Computed values

DFT-r2SCAN predicts that Sr2CaSnO (strontium calcium tin oxide) (P4/mmm, tetragonal) (remark: doubtful: the cell and its end members may not have kept one structure) has an energy of mixing from Ca3SnO and Sr3SnO in the Pm-3m structure of 23.00 meV/atom.
r²SCAN-L gives LaHfNbO6 (lanthanum hafnium niobium oxide) (P-31c, trigonal) (+0.5% biaxial strain parallel to (0001)) an energy relative to the unstrained cell of 0.601 meV/atom and a mean in-plane stress, positive in tension of 1.438 GPa.
GFN1-xTB (tight binding) predicts that B3GaP4 (P3m1, trigonal) has a lowest optical phonon at the zone centre (negative if imaginary) of 53.62 cm⁻¹.
DFT-r2SCAN predicts that the Rh-Pb compound RhPb2 (Fm-3m, cubic) has a lattice constant a of 6.614 Å, a density of 11.87 g/cm³, a mean distance to the nearest neighbour of 2.864 Å and a mean distance from Pb to its 4 nearest neighbours of 2.864 Å.
DFT-HSE06 predicts that the Ti-Cu compound TiCu3 (Fm-3m, cubic) has a lowest optical phonon at the zone centre (negative if imaginary) of 147.0 cm⁻¹.
DFT-PBEsol predicts that B3As2Sb (Imm2, orthorhombic) ([010] axis strained uniaxially by -1.5%) has a calculated smallest direct gap of 1.271 eV.
r²SCAN+D3(BJ) gives InGaTe2 (indium gallium telluride) (P3m1, trigonal) (-2.4% biaxial strain parallel to (0001)) a lattice constant a of 4.088 Å, a lattice constant c of 17.70 Å, a density of 5.702 g/cm³, a mean distance to the nearest neighbour of 2.667 Å, a shortest distance from Te to its first shell of neighbours of 2.673 Å and a longest distance from Te to its first shell of neighbours of 2.795 Å.
DFT-HSE06 gives kesterite AgCuZnSnSe4 a calculated smallest direct gap of 0.778 eV. As measured, AgCuZnSnSe4 (alloy, I-4) has a band gap of 1.12 eV (film).
DFT-PBEsol gives Ca2PtSe (P4/mmm) (remark: doubtful) a static dielectric constant of 20.9.
DFT-PBEsol gives SrCaMgAsSb (Cmc21, orthorhombic) (remark: without LO-TO splitting) a highest zone-center phonon frequency of 271 cm⁻¹.
DFT-r2SCAN gives the Sc-Cu-Ga compound ScCuGa2 (R-3m, rhombohedral) a lattice constant a of 4.050 Å, a lattice constant c of 14.22 Å, a density of 6.115 g/cm³ and a mean distance to the nearest neighbour of 2.551 Å.
DFT-PBEsol predicts that the Ti-Ta-V-Mn compound Ti4TaV3Mn2 (Amm2, orthorhombic) has a volume of 14.1 Å³ per atom.